First-principles data

crystal; symmetry; case; method; remark; result; lab value
tetragonal BaMnCoAs2; No. 123; -; r²SCAN; -; net magnetization 0.15 μB/atom; -
hexagonal RbCd(CO3)F; No. 188; gap: HSE06, wavelength: 589, thickness: 500; r2SCAN with independent particles and HSE06's gap, at 589 nm; -; "refractive index n at 589 nm (below the direct band gap) 1.61; Δn at 589 nm (for hν < direct Eg) 0.116"; -
Gd2AlGe2H; P4/mbm; -; r²SCAN; -; V/N 18.1 Å3/atom; -
tetragonal NaEuCu2F8; No. 97; -; r²SCAN; -; net magnetization 0.67 μB/atom; -
KRhF6; R-3; -; r²SCAN; -; ΔEf -2.07 eV per atom; -
rhombohedral CoPtS2Br2; No. 166; -; r2SCAN+rVV10; -; ΔEf -0.51 eV per atom; -
K2RuTaO6; P4/mmm; -; HSE06; -; net magnetization 0.00 μB/atom; -
UNF2; Cmcm; -; the learned potential PET-OMATPES, at its own relaxed structure and not DFT's; -; "V0 (MLIP-relaxed structure) 13.14 Å3/atom; formation energy ΔEf with structures relaxed and evaluated by a machine-learned interatomic potential -3.048 eV per atom; MLIP energy above competing phases (MLIP-relaxed structures) 17 meV per atom"; -
orthorhombic CaMn2F6; No. 71; -; HSE06; -; calculated band gap 5.87 eV; -
rhombohedral HoLuS3; No. 155; -; r²SCAN; 4f moments left out; net magnetization 0.00 μB/atom; -
rhombohedral EuY2Te4; No. 166; -; PBE; -; ΔEf -1.47 eV per atom; -
Pb2Cu(OH)4Cl2; P4mm; -; r2SCAN+rVV10; -; "calculated density 5.51 g cm⁻³; E_compound − E_competing phases 3 meV per atom; cohesive energy Ec 3.78 eV per atom"; density 5.41 g/cm³ (diaboleite, calculated from unit cell, X-ray)
monoclinic FeNbV2O8; No. 10; -; r2SCAN+U; the magnetic order is undecided; "maximum local magnetic moment 3.98 μ_B; Js 0.28 T; energy advantage of parallel spin alignment over the best alternative arrangement -12 meV per magnetic atom"; -
U5ZrC3; P3m1; -; r²SCAN; the magnetic order is undecided; net magnetization 0.00 μB/atom; -
tetragonal Rb2VF6; No. 139; -; r2SCAN+U; -; ΔEf -3.16 eV per atom; -
monoclinic NbMoO4; No. 12; -; r2SCAN+D4; -; "calculated density 6.17 g cm⁻³; E_compound − E_competing phases 37 meV per atom"; -
cubic manganese selenide; No. 223; -; r²SCAN; -; ΔEf -0.65 eV per atom; MnSe (Fm-3m): formation enthalpy -154.81 kJ/mol, or -0.80224 eV/atom
rhombohedral BeMnO3; No. 167; -; PBE; -; V/N 8.4 Å3/atom; -
G-type lanthanum disilicate; -; -; DD-r2SCANH with spin-orbit coupling; -; DD-r²SCANH direct–fundamental gap difference Eg,dir − Eg 0.00 eV; -
monoclinic BeSi(PO4)2; No. 5; -; r²SCAN; -; calculated band gap 6.54 eV; -
jacobsite (manganese ferrite); -; start: r²SCAN; DFT (r2SCAN); -; energy gap Eg of the r²SCAN calculation used as input to G₀W₀ 0.13 eV; -
hexagonal TiNbSn; No. 194; -; r²SCAN; -; "maximum local magnetic moment 0.70 μ_B; Js 0.18 T; absolute DOS spin polarization at EF 65 %; energy advantage of parallel spin alignment over the best alternative arrangement 23 meV per magnetic atom"; -
monoclinic iron(III) tantalate; No. 13; -; PBE; -; ΔEf -2.15 eV per atom; -
rhombohedral B7O9F3; No. 146; -; PBE; -; ΔEf -2.46 eV per atom; -
monoclinic LiBaMgAuAs2; No. 12; -; PBE; -; ΔEf -0.79 eV per atom; -
hexagonal AgTaS2; No. 194; -; r2SCAN+rVV10; -; net magnetization 0.00 μB/atom; -
rhombohedral Bi2GeTe4; No. 166; -; vdW-DF3-opt2; -; net magnetization 0.00 μB/atom; -
tetragonal PbGd4Se3; No. 139; -; r²SCAN; -; net magnetization 0.00 μB/atom; -
monoclinic Na2MgNi6O14; No. 5; -; r2SCAN+rVV10; -; "calculated density 4.54 g cm⁻³; cohesive energy Ec 4.46 eV per atom"; -
α-PbO2-type calcium chloride; -; -; r2SCAN+rVV10; -; ΔEf -2.80 eV per atom; CaCl2 (Pnnm): formation enthalpy -795.7 kJ/mol (298 K, experimental value from the JANAF tables)
La2NiMnO6; P21/c; -; HSE06; -; V/N 11.6 Å3/atom; -
Hg3O; P42/ncm; -; the learned potential PET-MAD, at its own relaxed structure and not DFT's; -; V0 (MLIP-relaxed structure) 25.02 Å3/atom; -